{"formula": "As1 Cu1 Mg1", "sg": "Pnma, #62", "xc": "PBEsol", "volume [Å³ per atom]": 16, "lab value": "volume = 16.40 Å³/atom (diffraction)"}
{"formula": "O8 Sn1 Ti3", "sg": "Cmmm, #65", "xc": "r2SCAN", "volume [Å³ per atom]": 11}
{"formula": "Be1 N4 Si2 Zn1", "sg": "I-4, #82", "xc": "r2SCAN", "volume [Å³ per atom]": 9}
{"formula": "löllingite (FeAs2)", "xc": "r2SCANh", "volume [Å³ per atom]": 15, "lab value": "volume = 15.24 Å³/atom (diffraction)"}